Computed values

## Ti₂Ta₂NbIr₅ in P4/mmm
SevenNet-0 (machine-learned potential) results
bulk modulus: 254 GPa

## ScPb₂BiS₆ in Fm-3m
PET-MAD-S 1.6 (machine-learned potential) results
remark: without LO-TO splitting
highest zone-center phonon frequency: 358 cm-1

## PdRh₂O₄ in Fd-3m, keeping the CuRh₂O₄ lattice
PBEsol results
mean distance to the nearest neighbour: 2.003 Å
mean distance from the Pd site to its 4 nearest neighbours: 2.074 Å

## TaMoS₄ in Pm
rev-vdW-DF2 results
formation energy: -1.11 eV/atom

## Al₃NAs₂ in P3m1
r2SCAN results
lattice constant a: 3.715 Å
lattice constant c: 9.197 Å
density: 3.697 g/cm³
mean distance to the nearest neighbour: 2.174 Å

## wurtzite ZnS in P63mc
SCAN results
volume: 19.3 Å³/atom
measured: volume = 19.81 Å³/atom (diffraction)

## CdMnTi₂O₆ in R3, +2.4% [11-20]/[0001] shear strain
PBE results
net magnetic moment: 0.50 μB/atom

## Cu₆SeS₅ in P3m1, at a pressure of 1.5 GPa
r²SCAN+SOC results
density of states within about 0.4 eV of the Fermi level: 0.317 states/eV per atom

## Cd4SeTe3 in Pmm2
r2SCAN results
longest distance from Te to its first shell of neighbours: 2.847 Å

## NaLiTa2O6 in Amm2
PBE0@PBE results
calculated band gap: 5.03 eV

## YAlGaN₃ in P3m1
LDA results
hole mass (harmonic mean over directions): 0.582 m_e

## SnPtS₂Se₂, sheet, +1% in-plane uniaxial strain perpendicular to the shortest lattice vector
PBEsol results
hole mass (harmonic mean over directions): 0.390 m_e
energy relative to the unstrained cell: 0.792 meV/atom
uniaxial stress, positive in tension: 0.727 N/m